Calculations on Sr4Au2AsP in P2/m with HSE06 yield a cell volume per atom of 33 A^3/atom.
With r²SCAN, we obtain for WZ InAs a cell volume per atom of 28 A^3/atom. In the lab, InAs (F-43m) shows a volume of 27.79 Å³/atom (diffraction).
With PET-OMAD-S (machine-learned potential), we obtain for GeSi₃ in R3̄ (+1% equibiaxial strain in (0001)) a cell volume per atom of 19 A^3/atom.
Calculations on Zn₂Ga₂S₅ in P3̄m1 with rVV10 yield a cell volume per atom of 20 A^3/atom.
With HISS, we obtain for Nb₁₁Os in Immm (external pressure of 12 GPa) a cell volume per atom of 16 A^3/atom.
With r²SCAN, we obtain for ReTiB2 in Amm2 a cell volume per atom of 10 A^3/atom.
With PBEsol, we obtain for WRu₂Ni in I4/mmm a cell volume per atom of 13 A^3/atom.
Calculations on SnAsSe in Pnna with rVV10 yield a cell volume per atom of 30 A^3/atom.